{"compound": "Na3Ca2PaS6", "space_group": "C2/m", "method": "r2SCAN meta-GGA", "enthalpy of formation [eV/atom]": -1.97}
{"compound": "Ba₃As₂S₈", "space_group": "P2₁/c", "method": "r²SCAN+rVV10", "enthalpy of formation [eV/atom]": -1.33}
{"compound": "MgZn7Ga12", "space_group": "R-3", "method": "r2SCAN meta-GGA", "enthalpy of formation [eV/atom]": 0.08}
{"compound": "Pd₄FeNb", "space_group": "Cmmm", "method": "r2SCAN meta-GGA", "enthalpy of formation [eV/atom]": -0.27}
{"compound": "cubic cesium lithium molybdate", "method": "r2SCAN meta-GGA", "enthalpy of formation [eV/atom]": -2.32}
{"compound": "Al₃Zn₄MgLa₂", "space_group": "P4̄m2", "method": "r2SCAN meta-GGA", "enthalpy of formation [eV/atom]": -0.43}
{"compound": "ZnIrCl6", "space_group": "C2", "method": "r²SCAN+rVV10", "enthalpy of formation [eV/atom]": -0.96}
{"compound": "Ca5Al2Bi", "space_group": "I4/mcm", "method": "r2SCAN meta-GGA", "enthalpy of formation [eV/atom]": -0.48}
{"compound": "CdNa₂TeS", "space_group": "P3m1", "method": "r²SCAN+rVV10", "enthalpy of formation [eV/atom]": -1.00}
{"compound": "Au₂Ti₈C₃N₃", "space_group": "P3̄m1", "method": "r2SCAN meta-GGA", "enthalpy of formation [eV/atom]": -1.24}
{"compound": "Sn₃PtPd₁₂", "space_group": "P4/mmm", "method": "r2SCAN meta-GGA", "enthalpy of formation [eV/atom]": -0.37}
{"compound": "MnSrK₂F₆", "space_group": "P2₁/c", "method": "r²SCAN+U", "enthalpy of formation [eV/atom]": -3.34}
{"compound": "TlCu2F4", "space_group": "C2/c", "method": "r2SCAN meta-GGA", "enthalpy of formation [eV/atom]": -1.67}
{"compound": "SmPm₂Li₃S₆", "space_group": "C2/m", "method": "r2SCAN meta-GGA", "enthalpy of formation [eV/atom]": -2.07}
{"compound": "MgPdAu6", "space_group": "Fmmm", "method": "r2SCAN meta-GGA", "enthalpy of formation [eV/atom]": -0.25}
{"compound": "RuHfSi", "space_group": "Ima2", "method": "r2SCAN meta-GGA", "enthalpy of formation [eV/atom]": -0.99}
{"compound": "Al₂Cu₄VSc", "space_group": "I4₁/amd", "method": "r2SCAN meta-GGA", "enthalpy of formation [eV/atom]": -0.27}
{"compound": "HfTiAl4", "space_group": "F-43m", "method": "r2SCAN meta-GGA", "enthalpy of formation [eV/atom]": -0.44}
{"compound": "Pd8P", "space_group": "I4/mmm", "method": "r2SCAN meta-GGA", "enthalpy of formation [eV/atom]": -0.08}
{"compound": "Ti₄MnS₈", "space_group": "C2/m", "method": "r2SCAN meta-GGA", "enthalpy of formation [eV/atom]": -1.51}
{"compound": "ordered V₃Ga₀.₇₅Al₀.₂₅", "space_group": "Pmmm", "method": "r2SCAN meta-GGA", "enthalpy of formation [eV/atom]": -0.23}
{"compound": "K₃CaP₂O₈", "space_group": "C2/m", "method": "r2SCAN meta-GGA", "enthalpy of formation [eV/atom]": -2.55}
{"compound": "Dy5Mn2O12", "space_group": "C2/m", "method": "r²SCAN+U", "enthalpy of formation [eV/atom]": -3.27}
{"compound": "VCN₂F", "space_group": "Cmcm", "method": "r²SCAN+rVV10", "enthalpy of formation [eV/atom]": -1.03}
{"compound": "Ba2(H2PO3)2(C2O4)", "space_group": "C2/c", "method": "r²SCAN+rVV10", "enthalpy of formation [eV/atom]": -1.97}
{"compound": "Zr₄GeC₂Bi", "space_group": "P6̄m2", "method": "r2SCAN meta-GGA", "enthalpy of formation [eV/atom]": -0.82}
{"compound": "Ga₃FeSc₃", "space_group": "C2/m", "method": "r2SCAN meta-GGA", "enthalpy of formation [eV/atom]": -0.53}
{"compound": "MoYbRa₂O₆", "space_group": "R3̄m", "method": "r²SCAN+U", "enthalpy of formation [eV/atom]": -2.93}
{"compound": "potassium fluoride", "space_group": "Pm3̄m", "method": "r2SCAN meta-GGA", "enthalpy of formation [eV/atom]": -2.87, "measured": "KF (Fm-3m): formation enthalpy -567 kJ/mol (298.15 K, National Bureau of Standards evaluated thermochemical data)"}
{"compound": "NaMnAlF6", "space_group": "P-31c", "method": "r²SCAN+U", "enthalpy of formation [eV/atom]": -3.38}
{"compound": "Fe₅TaZr₄", "space_group": "P4/mmm", "method": "r2SCAN meta-GGA", "enthalpy of formation [eV/atom]": -0.03}
{"compound": "Fe₂O₇C₂", "space_group": "P321", "method": "r²SCAN+U", "enthalpy of formation [eV/atom]": -1.50}